Calculated properties

With HSE06, we obtain for Cl5KPb (space group I4mm) a computed least direct gap of 2.41 eV.
With r2SCAN, we obtain for As2Ba3S8 (space group C2/c) a magnetic moment of 0.00 μB/atom.
With r2SCAN, we obtain for AsGaNi4 (space group Pmn2_1) a volume of 11.6 Å³/atom.
Calculations on MnO (space group P-43m) with r²SCAN+U yield a formation energy of -1.50 eV/atom. Measurements on MnO (Fm-3m) find a formation enthalpy of -385.2 kJ/mol, or -1.996 eV/atom (powder, tabulated thermochemical value).
Calculations on Cl2IRb (space group R-3m) with DD-r²SCANH with spin-orbit coupling yield a computed band gap of 4.30 eV.
With r2SCAN, we obtain for Eu2BS3Br (space group Ama2) a formation energy of -1.65 eV/atom.
Calculations on GeP2Zn (space group Pmc2_1) with HSE06 yield a computed least direct gap of 1.15 eV, a density of 4.12 g/cm³ and an energy above competing phases of 25 meV/atom. Experiment gives GeP2Zn (I-42d) a smallest direct gap of 2.39 eV (300 K, reflectance spectra). Experiment gives GeP2Zn (chalcopyrite, I-42d) a density of 4.17 g/cm³.
Calculations on CdH2O2 (space group Pmn2_1) with r²SCAN+D3 yield a computed band gap of 2.30 eV. Experimentally, CdH2O2 (P-3m1) has a band gap of 4.45 eV (nanostructure, 40 nm, optical absorption).
Calculations on B5CSc2Ti (space group Amm2) with r²SCAN+rVV10 yield a bulk modulus of 229 GPa.
With r²SCAN+rVV10, we obtain for BaMg4SiAs2 (space group P63/mmc) a density of 3.48 g/cm³, an energy above competing phases of 9 meV/atom and a cohesive energy of 3.34 eV/atom.
With r2SCAN, we obtain for OsPa2Se (space group R-3m) a magnetic moment of 0.00 μB/atom.
With r2SCAN, we obtain for CaFe2Ge2 (space group C2/m) a shear modulus of 53.7 GPa and a Young's modulus of 132 GPa.
Calculations on AsCuLi2 (space group P6_3/mmc) with HSE06 yield a formation energy of -0.62 eV/atom.
With PBE0, we obtain for BaBeHN (space group Pmc2_1) a computed band gap of 1.48 eV.
With r²SCAN+U, we obtain for CrLa2O6V (space group P2_1/c) a magnetic moment of 0.00 μB/atom.
Calculations on Fe6H2InMn (space group Fm-3m) with r2SCAN yield a magnetic moment of 1.01 μB/atom.